First-principles data

Ta4Al3GaB4 [Cm, No. 8] was studied in r²SCAN, where its calculated bandgap equals 0.00 eV.
CsBa2O6At [R-3, No. 148] (at the lattice parameters of RbBa2O6At) was studied in PBEsol, where its calculated bandgap equals 1.47 eV.
TaAl4 [I4/m] was studied in optB88-vdW, where its calculated bandgap equals 0.00 eV.
ScAgTe2 [R3m, No. 160] was studied in rev-vdW-DF2, where its calculated bandgap equals 0.25 eV.
Cu2NiSiO4 [P2/m, No. 10] (+1.6% [001] uniaxial strain) was studied in HSE06, where its calculated bandgap equals 2.87 eV.
Within HSE12s, HgO [P3221] (+4.5% biaxial strain in the (11-20) plane, other dimensions held) is found to have a calculated bandgap of 2.94 eV. Measurements on unstrained HgO (Pnma) find a band gap of 1.9 eV (powder).
Within r2SCAN+SOC, K4Sr4AsPBi2 [I4mm] is found to have a calculated bandgap of 0.82 eV.
AuCuGa2Te4 [I-42m, No. 121] was studied in HSE06, where its calculated bandgap equals 0.35 eV.
zinc-blende CdSe [F-43m] (+1% uniaxial strain along [110]) was studied in WC, where its calculated bandgap equals 0.42 eV. As measured, unstrained CdSe (sphalerite, F-43m) has a band gap of 1.7 eV (300 K, direct).
NaPtPO4 [I4/mcm, No. 140] was studied in HSE06, where its calculated bandgap equals 4.12 eV.
Within PBEsol0, LaScIn2O6 [R-3, No. 148] (+0.8% [11-20] uniaxial strain) is found to have a calculated bandgap of 5.01 eV.
Within GW (G0W0@r2SCAN), Na4Be4AsP3 [I4mm, No. 107] (P = 3 GPa) is found to have a calculated bandgap of 2.53 eV.
Within HSE06, Cd2ZrO4 [Imma] (on the lattice of Mg2ZrO4) is found to have a calculated bandgap of 3.63 eV.
Within HSE06, AuInS2 [P42/m, No. 84] is found to have a calculated bandgap of 3.82 eV.
Within QSGW, LiGaSeS [I212121] (+1.5% biaxial strain in the (001) plane) is found to have a calculated bandgap of 4.69 eV.
Within HSE06, aluminium monoxide [Immm, No. 71] is found to have a calculated bandgap of 2.98 eV.
Within HSE06, TiGeO4 [I-4m2, No. 119] ((001) plane strained biaxially by +1%) is found to have a calculated bandgap of 3.98 eV.
CuNiGe4 [R-3m] was studied in HSE06, where its calculated bandgap equals 0.00 eV.
CdHg5S2Se4 [P1, No. 1] ((001) plane strained biaxially by -1%) was studied in HSE06, where its calculated bandgap equals 0.25 eV.
YAgS2 [P212121, No. 19] (at the lattice parameters of YAgSe2) was studied in DD-r2SCANH, where its calculated bandgap equals 3.55 eV.
Within HSE06, CuAgCdSiS2Te2 [C2, No. 5] is found to have a calculated bandgap of 1.06 eV.
KAlO2 [Pna21] (on the lattice of AgAlO2) was studied in PBEsol, where its calculated bandgap equals 4.64 eV.
Sc4Al2CN [P-3m1, No. 164] (at the lattice parameters of Sc4Ga2CN) was studied in PBEsol, where its calculated bandgap equals 0.00 eV.
Within HSE06, Ag6AsPS8 [Pm] (-2.4% uniaxial strain along [100], other dimensions held) is found to have a calculated bandgap of 1.89 eV.
Within HISS+SOC, MoW2N3 [Cm, No. 8] is found to have a calculated bandgap of 0.00 eV.
Within HSE06, delta′-niobium mononitride [P63/mmc, No. 194] ((11-20) plane strained biaxially by -0.5%) is found to have a calculated bandgap of 0.00 eV. As measured, unstrained NbN (phase not stated) has a band gap of 0 eV (a metal, no gap).
Mg3Zr4Al [P4/mmm] was studied in HISS, where its calculated bandgap equals 0.00 eV.
In3Ga2P5 [R3m, No. 160] was studied in HSE06, where its calculated bandgap equals 1.38 eV.
Within WC, LiHfRhGe [F-43m, No. 216] is found to have a calculated bandgap of 1.59 eV.
InAl3Ga3P4Sb3 [Cm, No. 8] ((001) plane strained biaxially by -1.5%) was studied in HSE06, where its calculated bandgap equals 0.90 eV.
Within HSE12+SOC, double perovskite MgLa2GeO6 (uniaxial strain ∥ [11-20]: +3%, transverse dimensions constant) is found to have a calculated bandgap of 6.40 eV.
BeZr [Cmcm, No. 63] was studied in PBEsol+SOC, where its calculated bandgap equals 0.00 eV.